DFT (PBE) gives NiCoB₂ [Pmn2₁, No. 31] a N(E) within ~0.2 eV of EF of 0.465 states/eV per atom.
PBE+U gives EuIr₄B₄ [P4₂/n, No. 86] a cell volume per atom of 13.2 Å³/atom. In experiments on it, the volume is 12.84 Å³/atom (diffraction).
DFT (PBE) gives GaNbC₂ [P6₃mc, No. 186] (remark: doubtful: the gap is so narrow that the bands may be inverted) a mh* (harmonic average over directions) of 0.762 m_0.
vdW-DF predicts that Ti₃Nb₃C₄ [P-3m1, No. 164] (at 5 GPa) has a N(E) within ~0.2 eV of EF of 0.455 states/eV per atom.
DFT-LDA gives NiCu [Fdd2, No. 43] a computed energy band gap of 0.00 eV.
DFT (PBE) gives PtCu [I4₁/amd, No. 141] (on the lattice of NiCu) a mean nearest-neighbour distance of 2.518 angstrom and a ⟨dNN⟩ (Pt site, 12-fold coordination) of 2.523 angstrom.
DFT (PBE) gives TiCoNi₂Al₂ [P3m1, No. 156] (+2% biaxial strain in the (0001) plane) an a-axis lattice constant of 4.191 angstrom, a lattice parameter c of 5.045 angstrom, a ρ_calc of 6.018 g/cm³, a mean nearest-neighbour distance of 2.500 angstrom, a shortest Al–neighbor distance in the first coordination shell of 2.505 angstrom and a d_max from Al to its first coordination shell of 2.975 angstrom.
DFT (PBE) predicts that GeSi₃C [R3m, No. 160] (+3.6% biaxial strain in the (0001) plane) has a N(E) within ~0.2 eV of EF of 0.064 states/eV per atom, a strain-induced change in total energy of 24.95 meV atom⁻¹ and a mean biaxial stress (tension positive) of 6.433 GPa.